{"formula": "WMoSi4", "sg": "P2", "case": "V substituting for W (site 2 of 3), 1 in 6", "xc": "PBE", "remark": "doubtful: it includes the strain energy of another functional's geometry", "energy of substitution [eV]": -0.85}
{"formula": "indium (001)", "sg": "I4/mmm", "case": "13.9 Å slab", "experiment": "In (I4/mmm): mean surface energy 0.63 J/m² (generally measured just below the melting point)", "xc": "MACE-MPA-0 (machine-learned potential)", "remark": "doubtful", "surface energy σ [J m⁻²]": 0.36}
{"formula": "TiNbCN", "sg": "P3m1", "experiment": "TiNbCN (alloy, Fm-3m): Poisson's ratio 0.22 (sound velocity)", "xc": "PET-OMat-S (machine-learned potential)", "C44 [GPa]": 52.34, "isotropic Poisson ratio (VRH)": 0.310}
{"formula": "GaAl2P3", "sg": "P3m1", "case": "(11-20) surface, 3.9 Å film", "xc": "revPBE", "remark": "doubtful: it includes the strain energy of another functional's geometry", "surface energy σ [J m⁻²]": 0.62}
{"formula": "CaCd2C3N6 (010)", "sg": "C2/m", "case": "10.7 Å slab", "xc": "PBE0@PBE", "calculated lowest direct bandgap [eV]": 4.666}
{"formula": "tetragonal barium peroxide (001)", "sg": "I4/mmm", "case": "13.8 Å slab", "xc": "LDA", "remark": "doubtful: it includes the strain energy of another functional's geometry", "surface energy σ [J m⁻²]": 0.44}
{"formula": "Mn-Ni-Al compound MnNi2Al", "sg": "Fm-3m", "experiment": "a = 5.818 Å (powder, X-ray diffraction)", "xc": "PBEsol", "a-axis lattice constant [angstrom]": 5.716, "crystal density [g/cm3]": 7.090, "avg. NN distance rNN [angstrom]": 2.475, "separation of the closest pair of atoms [angstrom]": 2.475}
{"formula": "Bi3SbSeTe5", "sg": "Cm", "xc": "PBE+D3(BJ)", "calculated band gap [eV]": 0.18}
{"formula": "Mn2SbPSe6", "case": "sheet", "xc": "HSEsol", "total magnetic moment per atom [μ_B/atom]": 0.80}
{"formula": "W3GeSi5", "sg": "C2", "case": "(001) surface, 19.9 Å film", "xc": "LAK", "remark": "doubtful: it includes the strain energy of another functional's geometry", "surface energy σ [J m⁻²]": 1.92}
{"formula": "Y4TaSbNb2O16", "sg": "C2", "xc": "HSE06@PBE", "calculated band gap [eV]": 5.18}
{"formula": "alpha-Sr2VO4 (001)", "case": "12.6 Å slab", "xc": "AM05", "remark": "doubtful: it includes the strain energy of another functional's geometry", "surface energy σ [J m⁻²]": 0.69}